## CsMnVF$_6$ [#74]
r2SCAN results
magnetic moment per atom: 0.00 μB/atom

## MgIn [P4/mmm]
r2SCAN results
cell volume per atom: 22.7 Å³ per atom
experiment: volume = 23.03 Å³/atom (diffraction)

## LuOs2Be3 [P6/mmm]
r2SCAN results
ΔH$_f$: -0.22 eV atom⁻¹

## MnSbF$_8$ [#5]
r²SCANh results
ΔH$_f$: -2.56 eV atom⁻¹